First-principles data

Formula & Symmetry & System & Functional & Remark & Result & experiment \\
\hline
Sc₄AlInN₆ & C2/m & -0.5% [010] uniaxial strain & PBEsol & - & longest distance from N to its first shell of neighbours 2.398 Å; mean transverse strain 0.105 % & - \\
GeSi3O8 & P-4m2 & at 6 GPa & optB88-vdW & - & volume 17 Å³/atom & - \\
InAlPBi & R3m & - & PET-MAD-S 1.6 (machine-learned potential) & without LO-TO splitting & highest zone-center phonon frequency 328 cm-1 & - \\
rocksalt boron arsenide & - & - & LDA & doubtful: it includes the strain energy of another functional's geometry & energy relative to the zinc blende structure 870.6 meV/atom & - \\
HfSi₄C₃Ge₂ & I4̄m2 & - & MACE-MPA-0 (machine-learned potential) & - & lowest optical phonon at the zone centre (negative if imaginary) 50.59 cm⁻¹ & - \\
MnCo₂P₂O₈ & P2₁/c & - & r2SCAN & - & net magnetic moment 0.0 μB/atom & - \\
YTe₂I₂ & - & 2D sheet & r2SCAN+SOC & - & ionization energy 5.8 eV & - \\
Fe₂MnPd₃Ni₂ & Pmmm & - & optB88-vdW & not the ground state & net magnetic moment 1.3 μB/atom & - \\
HfRuSe₄ & P4/mmm & - & PBEsol & - & density of states within about 0.2 eV of the Fermi level 0.361 states/eV per atom & - \\
SnSi₂GeO₈ & C2 & - & PBE0 & - & computed smallest direct gap 6.114 eV & - \\
C11b molybdenum digermanide & - & [100], [001] shear strain component = +2.4% & r2SCAN+rVV10 & - & density of states within about 0.2 eV of the Fermi level 0.160 states/eV per atom; mean Fermi velocity 4.195 10⁵ m/s & - \\
Al₄TeSeS₂ & P3m1 & at p = 6 GPa & rVV10 & - & computed smallest direct gap 1.079 eV & - \\
ordered Hf₀.₅Zr₀.₅N & P4/nmm & - & PET-MAD-S 1.6 (machine-learned potential) & - & bulk modulus 216 GPa & - \\
Cr₃Ru₃B & Fd3̄m & - & PBE & - & lattice constant a 11.16 Å & - \\
TaWMo₂S₈ & Pmm2 & +2.4% [100] uniaxial strain & PBE & - & computed band gap 0.0 eV & - \\
calcite-type cadmium carbonate & - & - & HSE06@PBE & - & computed smallest direct gap 5.493 eV & - \\
TiNbO₄ & I4̄m2 & biaxially strained by +1.6% in the (001) plane, cell otherwise fixed & PBEsol & - & computed band gap 0.0 eV & - \\
rubidium fluorosilicate & Fm3̄m & - & PBEsol & - & formation energy -3.2 eV/atom & formation enthalpy = -678.4 kcal/mol (298 K) \\
GdNiGeSi₂ & P2/m & - & PBE+U & - & volume 17 Å³/atom & - \\
LiZnPS4 & I-4 & -3% biaxial strain in the (001) plane & PBEsol & - & computed band gap 2.6 eV & unstrained LiZnPS4 (I-4): optical gap = 3.38 eV (at an unstated temperature) \\
InAl3As4 & P-4m2 & on the lattice of GaAl3As4 & PBE & - & lowest optical phonon at the zone centre (negative if imaginary) 51.17 cm⁻¹ & - \\
h-boron nitride & - & biaxially strained by +2% in the (0001) plane, cell otherwise fixed & GW (G0W0 from LDA) & - & computed band gap 4.7 eV & unstrained BN (hexagonal, P63/mmc): band gap = 6.0 eV \\
alpha-quartz silica & - & - & SevenNet-l3i5 (machine-learned potential) & - & volume 13 Å³/atom & volume = 12.62 Å³/atom (diffraction) \\
β-Si3N4 & P63/m & - & SevenNet-l3i5+D3(BJ) (machine-learned potential) & - & formation energy -1.3 eV/atom & formation enthalpy = -828 kJ/mol (powder, 298.15 K, fluorine combustion calorimetry) \\